Computed values

Q: What does PBEsol give for L10 MnGa [P4/mmm]?
A: The volume is 12.9 Å³/atom.

Task: estimate the PBEsol result for Fe2CoNi [P4/mmm].
Answer: volume 11.0 Å³/atom

Task: estimate the PBEsol result for MgZn3S4 [Pm] (+2.4% uniaxial strain along [010]).
Answer: volume 20.2 Å³/atom

Q: What does LDA give for CuSn3O4 [P4mm] (ε_biax = +3% in the (100) plane)?
A: The volume is 16.0 Å³/atom.

Task: estimate the PBEsol result for shandite-type Rh3Pb2S2.
Answer: volume 18.6 Å³/atom

Q: What does PBEsol give for SiGe [Cm] (ε_biax = -3% in the (010) plane)?
A: The volume is 20.6 Å³/atom.

Task: estimate the r2SCAN result for Ge2SSe [R-3m] (P = 0.5 GPa).
Answer: volume 20.6 Å³/atom

Q: What does PBE give for SiSn [R3m] (ε_biax = -1% in the (0001) plane)?
A: The volume is 27.8 Å³/atom.

Task: estimate the PET-OMat-S (machine-learned potential) result for rocksalt CrC.
Answer: volume 8.4 Å³/atom

Q: What does r2SCAN give for SnHf3Ge4 [P-43m]?
A: The volume is 28.6 Å³/atom.

Task: estimate the PET-OMat-S (machine-learned potential) result for InGa5Al2N8 [I-4m2].
Answer: volume 12.0 Å³/atom

Q: What does MACE-MPA-0 (machine-learned potential) give for TiAl3O6 [R3]?
A: The volume is 9.2 Å³/atom.

In the lab, HoAs (Fm-3m) shows a volume of 24.02 Å³/atom (diffraction).
Task: estimate the PET-OMat-S (machine-learned potential) result for rocksalt HoAs (remark: not the ground state).
Answer: volume 24.3 Å³/atom

Q: What does LDA give for MnFeGaAs [P21] (ε_biax = +0.75% in the (010) plane)?
A: The volume is 12.4 Å³/atom.

As measured, HfO2 (Fm-3m) at ambient pressure has a volume of 11.15 Å³/atom (diffraction).
Task: estimate the PBE result for cubic HfO2 (P = 3 GPa).
Answer: volume 10.8 Å³/atom

Q: What does PBE give for Er4MnSb2 [I4/m]?
A: The volume is 27.1 Å³/atom.

Experimentally, unstrained Au (Fm-3m) has a volume of 16.96 Å³/atom (diffraction).
Task: estimate the PBEsol result for 4H-Au [P63/mmc] (-0.75% uniaxial strain parallel to [0001]).
Answer: volume 17.3 Å³/atom

Q: What does PBE+U give for Eu2IrPd3Si4 [C222]?
A: The volume is 18.2 Å³/atom.

Task: estimate the PBEsol result for Pt7PdGeSi7 [Pm] (+0.75% uniaxial strain parallel to [001]).
Answer: volume 15.0 Å³/atom

Q: What does LDA give for VGe2Sb [R3m]?
A: The volume is 18.8 Å³/atom.

Q: What does r2SCAN give for TiAs [Fm-3m] (ε_biax = -4.5% in the (001) plane)?
A: The volume is 16.0 Å³/atom.

Q: What does MACE-MPA-0 (machine-learned potential) give for W5Mo [Cmmm]?
A: The volume is 16.0 Å³/atom.

Q: What does PBE give for CaIrO2S [P4/mmm]?
A: The volume is 15.6 Å³/atom.

When Pd (Fm-3m) is measured, the volume is 14.75 Å³/atom (diffraction).
Q: What does SevenNet-l3i5 (machine-learned potential) give for Pd [I4/mmm]?
A: The volume is 15.7 Å³/atom.

Task: estimate the PBE result for W2MoO9 [P4/mmm] (P = 1.5 GPa).
Answer: volume 13.9 Å³/atom

Task: estimate the r2SCAN result for FeB-type TiSi [Pnma] (+3% uniaxial strain along [010]).
Answer: volume 14.9 Å³/atom

In experiments on unstrained ZnSe (P63mc), the volume is 22.39 Å³/atom (diffraction).
Q: What does PET-OMat-S+D3(BJ) (machine-learned potential) give for wurtzite ZnSe (ε_biax = +1.5% in the (0001) plane)?
A: The volume is 23.2 Å³/atom.

Task: estimate the rigid-ion Morse (force field) result for SiGeO4 [P1].
Answer: volume 20.1 Å³/atom

Task: estimate the vdW-DF-C09 result for Co2PtNiSi4 [Pm] (ε_biax = -1% in the (010) plane).
Answer: volume 12.5 Å³/atom

In the lab, NbO2 (I41/a) shows a volume of 11.69 Å³/atom (diffraction).
Q: What does r²SCAN+rVV10 give for rutile NbO2?
A: The volume is 11.7 Å³/atom.

Experiment gives PtB (P63/mmc) a volume of 9.91 Å³/atom (diffraction).
Q: What does optB88-vdW give for PtB [P63/mmc]?
A: The volume is 11.5 Å³/atom.

Measurements on unstrained Pt5Se4 (P21/c) find a volume of 18.35 Å³/atom (diffraction).
Q: What does PBEsol give for luberoite (Pt5Se4) (ε_biax = -1.5% in the (001) plane)?
A: The volume is 18.1 Å³/atom.